First-principles data

1. AlScSi2O7 [C2, No. 5]: MACE-MPA-0 (machine-learned potential) (remark: without LO-TO splitting) highest-frequency Γ mode without LO–TO splitting 1053 cm-1
2. ZnTe [P6222, No. 180]: DFT (PBEsol) (remark: without LO-TO splitting) highest-frequency Γ mode without LO–TO splitting 202 cm-1; vs experiment: ZnTe (zinc blende, F-43m): highest zone-centre phonon = 177 cm⁻¹ (single crystal, 300 K, off-resonance Raman)
3. LiCa2LaTi4O12 [I4/mmm, No. 139]: SevenNet-l3i5 (machine-learned potential) (remark: without LO-TO splitting) highest-frequency Γ mode without LO–TO splitting 838 cm-1
4. Heusler VFe2Al, (110) in-plane biaxial strain of -2%: SevenNet-l3i5 (machine-learned potential) (remark: without LO-TO splitting) highest-frequency Γ mode without LO–TO splitting 392 cm-1
5. InGaSb2 [P3m1], -3% uniaxial strain along [1-100]: PET-OMAD-S (machine-learned potential) (remark: without LO-TO splitting) highest-frequency Γ mode without LO–TO splitting 204 cm-1
6. W2MoO9 [Cmmm]: PET-MAD-S 1.6 (machine-learned potential) (remark: without LO-TO splitting) highest-frequency Γ mode without LO–TO splitting 928 cm-1
7. L12 AuCu3 [Pm-3m], +3% uniaxial strain along [001], other dimensions held: CHGNet 0.3.0 (machine-learned potential) (remark: without LO-TO splitting) highest-frequency Γ mode without LO–TO splitting 162 cm-1
8. In5ScN6 [Cm, No. 8]: GFN1-xTB (tight binding) (remark: without LO-TO splitting) highest-frequency Γ mode without LO–TO splitting 609 cm-1
9. InN: r2SCAN meta-GGA (remark: without LO-TO splitting) highest-frequency Γ mode without LO–TO splitting 571 cm-1; vs experiment: InN (F-43m): highest zone-centre phonon = 457 cm⁻¹ (film, Raman scattering)
10. ZnSnSe2 [Pm]: BLYP (remark: without LO-TO splitting) highest-frequency Γ mode without LO–TO splitting 180 cm-1
11. Nb2VRe [P2/m], +1% uniaxial strain along [010]: DFT (PBEsol) (remark: without LO-TO splitting) highest-frequency Γ mode without LO–TO splitting 284 cm-1
12. RuNiAl2 [P4/mmm]: DFT (PBE) (remark: without LO-TO splitting) highest-frequency Γ mode without LO–TO splitting 373 cm-1
13. InBPSb [R3m, No. 160], P = 1.5 GPa: PBE+D3(BJ) (remark: without LO-TO splitting) highest-frequency Γ mode without LO–TO splitting 696 cm-1
14. In2GaPSb2 [I-4m2], +2% uniaxial strain along [001], other dimensions held: DFT (PBEsol) (remark: without LO-TO splitting) highest-frequency Γ mode without LO–TO splitting 279 cm-1
15. SnSi3 [P-4m2, No. 115], (110) in-plane biaxial strain of +1%: GFN1-xTB (tight binding) (remark: without LO-TO splitting) highest-frequency Γ mode without LO–TO splitting 448 cm-1
16. InGaScAlS6 [R3, No. 146]: SevenNet-l3i5 (machine-learned potential) (remark: without LO-TO splitting) highest-frequency Γ mode without LO–TO splitting 346 cm-1
17. YAl4N5 [C2/m]: MACE-MPA-0 (machine-learned potential) (remark: without LO-TO splitting) highest-frequency Γ mode without LO–TO splitting 723 cm-1
18. Sn2NO [R-3m, No. 166]: SevenNet-0 (machine-learned potential) (remark: without LO-TO splitting) highest-frequency Γ mode without LO–TO splitting 216 cm-1
19. SnPBr [P3m1, No. 156], same cell size and shape as SnAsBr: r2SCAN+rVV10 (remark: without LO-TO splitting) highest-frequency Γ mode without LO–TO splitting 301 cm-1
20. CdZnGa4O8 [F-43m, No. 216]: SevenNet-0 (machine-learned potential) (remark: without LO-TO splitting) highest-frequency Γ mode without LO–TO splitting 718 cm-1
21. HfSSe [P3m1], +1.5% uniaxial strain along [1-100], other dimensions held: PET-OMAD-S+D3(BJ) (machine-learned potential) (remark: without LO-TO splitting) highest-frequency Γ mode without LO–TO splitting 303 cm-1
22. TaNbC [P-3m1, No. 164], (11-20) in-plane biaxial strain of -0.75%: PET-OMat-S (machine-learned potential) (remark: without LO-TO splitting) highest-frequency Γ mode without LO–TO splitting 634 cm-1
23. B3 ZnO: PET-MAD-S 1.6+D3(BJ) (machine-learned potential) (remark: without LO-TO splitting) highest-frequency Γ mode without LO–TO splitting 397 cm-1; vs experiment: ZnO (P63mc): highest zone-centre phonon = 551.7 cm⁻¹ (single crystal, 10 K, inelastic neutron scattering)
24. 2H-AgCoO2 [P63/mmc, No. 194], (0001) in-plane biaxial strain of +2.25%: SevenNet-0 (machine-learned potential) (remark: without LO-TO splitting) highest-frequency Γ mode without LO–TO splitting 481 cm-1